Computed values

| Compound | Symmetry | Case | measured | Functional | Remark | Result |
|---|---|---|---|---|---|---|
| MoP | P-6m2 | - | - | DFT (r2SCAN) | - | density of states within about 0.2 eV of the Fermi level 0.372 states/eV per atom; mean Fermi velocity 6.397 10⁵ m/s; Drude plasma energy (mean over directions) 5.503 eV; Drude plasma energy (in the basal plane) 5.183 eV; Drude plasma energy (along c) 6.092 eV; resistivity times mean free path, ρλ (mean over directions) 11.45 10⁻¹⁶ Ω m² |
| MoTa₂N₃ | P-62m | - | - | DFT (PBEsol) | - | density of states within about 0.2 eV of the Fermi level 0.599 states/eV per atom; shear modulus (Hill average) 143.0 GPa; Young's modulus (Hill average) 375.2 GPa; elastic constant C11 484.0 GPa; elastic constant C12 273.9 GPa; elastic constant C13 210.8 GPa |
| WTiGe₄ | P4/mmm | - | - | DFT (PBE) | - | density of states within about 0.2 eV of the Fermi level 0.375 states/eV per atom |
| Al₂W₃Nb₃ | R32 | - | - | WC | - | density of states within about 0.2 eV of the Fermi level 0.925 states/eV per atom |
| gamma-AlTi | - | ε_[110] = +1%, uniaxial | - | DFT (PBEsol) | - | density of states within about 0.2 eV of the Fermi level 0.899 states/eV per atom; mean Fermi velocity 3.731 10⁵ m/s; Drude plasma energy (mean over directions) 4.908 eV; resistivity times mean free path, ρλ (mean over directions) 8.665 10⁻¹⁶ Ω m²; energy relative to the unstrained cell 0.663 meV/atom; uniaxial stress, positive in tension 1.243 GPa |
| TiP-type ZrAs | P63/mmc | at 8 GPa | - | DFT (PBE) | - | density of states within about 0.2 eV of the Fermi level 0.295 states/eV per atom |
| Al₃Rh | Pm-3m | - | - | DFT (PBEsol) | - | density of states within about 0.2 eV of the Fermi level 0.314 states/eV per atom; shear modulus (Hill average) 52.34 GPa; Young's modulus (Hill average) 140.4 GPa; elastic constant C11 216.6 GPa; elastic constant C12 112.8 GPa; elastic constant C44 52.63 GPa |
| γ-MoC | P-6m2 | - | - | PBE+SOC | - | density of states within about 0.2 eV of the Fermi level 0.218 states/eV per atom; mean Fermi velocity 5.477 10⁵ m/s |
| epsilon-ZrH₂ | I4/mmm | pressurized to 16 GPa | - | DFT (PBE) | - | density of states within about 0.2 eV of the Fermi level 0.161 states/eV per atom; mean Fermi velocity 5.135 10⁵ m/s; Drude plasma energy (mean over directions) 4.030 eV; Drude plasma energy (in the basal plane) 3.981 eV; Drude plasma energy (along c) 4.125 eV; resistivity times mean free path, ρλ (mean over directions) 18.71 10⁻¹⁶ Ω m² |
| B2 ZnY | Pm-3m | - | C11 = 94 GPa, C12 = 46.5 GPa (single crystal, single-crystal measurement) | DFT (PBEsol) | - | density of states within about 0.2 eV of the Fermi level 1.147 states/eV per atom; mean Fermi velocity 2.935 10⁵ m/s; shear modulus (Hill average) 34.99 GPa; Young's modulus (Hill average) 89.34 GPa; elastic constant C11 96.76 GPa; elastic constant C12 51.67 GPa |
| PdTe | P6₃/mmc | fixed ScTe cell | - | DFT (PBE) | - | density of states within about 0.2 eV of the Fermi level 0.639 states/eV per atom |
| WTaHf₂N₂ | P4mm | - | - | r²SCAN+SOC | - | density of states within about 0.2 eV of the Fermi level 0.767 states/eV per atom |
| Ti₂WZrC₄ | I-4m2 | - | - | DFT (PBE) | - | density of states within about 0.2 eV of the Fermi level 0.317 states/eV per atom |
| AlV₂C MAX phase | P6₃/mmc | pressurized to 3 GPa | - | DFT (PBEsol) | - | density of states within about 0.2 eV of the Fermi level 0.536 states/eV per atom |
| MoTiC | I-4m2 | - | - | DFT (PBEsol) | - | density of states within about 0.2 eV of the Fermi level 0.585 states/eV per atom; shear modulus (Hill average) 103.2 GPa; Young's modulus (Hill average) 266.4 GPa; elastic constant C11 471.4 GPa; elastic constant C12 115.2 GPa; elastic constant C13 127.6 GPa |
| TiTa₂C₃ | Immm | - | - | DFT (PBEsol) | - | density of states within about 0.2 eV of the Fermi level 0.301 states/eV per atom; shear modulus (Hill average) 227.5 GPa; Young's modulus (Hill average) 551.4 GPa; Poisson's ratio (Hill average) 0.212; longitudinal speed of sound in a polycrystal 7.326 km/s; transverse speed of sound in a polycrystal 4.430 km/s |
| hcp Mg | P6₃/mmc | - | - | rSCAN | - | density of states within about 0.2 eV of the Fermi level 0.363 states/eV per atom; mean Fermi velocity 9.407 10⁵ m/s |
| AgNb₃ | Pm-3m | - | - | WC | - | density of states within about 0.2 eV of the Fermi level 1.286 states/eV per atom; mean Fermi velocity 3.775 10⁵ m/s |
| InPd₂Au | P-3m1 | - | - | LAK | doubtful | density of states within about 0.2 eV of the Fermi level 0.364 states/eV per atom; mean Fermi velocity 7.390 10⁵ m/s |
| Mg₂Ge | I4/mcm | - | - | DFT (PBEsol) | - | density of states within about 0.2 eV of the Fermi level 0.392 states/eV per atom; Drude plasma energy (mean over directions) 6.865 eV; Drude plasma energy (in the basal plane) 5.333 eV; Drude plasma energy (along c) 9.193 eV; resistivity times mean free path, ρλ (mean over directions) 11.05 10⁻¹⁶ Ω m²; resistivity times mean free path, ρλ (in the basal plane) 15.38 10⁻¹⁶ Ω m² |
| RuWTiC | P6₃mc | - | - | DFT (PBE) | - | density of states within about 0.2 eV of the Fermi level 0.643 states/eV per atom |
| AlB2-type VB₂ | - | - | Young's modulus = 510 GPa | DFT (r2SCAN) | - | density of states within about 0.2 eV of the Fermi level 0.379 states/eV per atom; mean Fermi velocity 5.147 10⁵ m/s; shear modulus (Hill average) 257.6 GPa; Young's modulus (Hill average) 599.0 GPa; elastic constant C11 721.3 GPa; elastic constant C12 123.0 GPa |
| C15 Zn₂Zr | - | - | - | WC | - | density of states within about 0.2 eV of the Fermi level 1.228 states/eV per atom |
| AlB2-type HfB2 | P6/mmm | -0.8% uniaxial strain along [0001] | - | LDA (VWN) | - | density of states within about 0.2 eV of the Fermi level 0.102 states/eV per atom |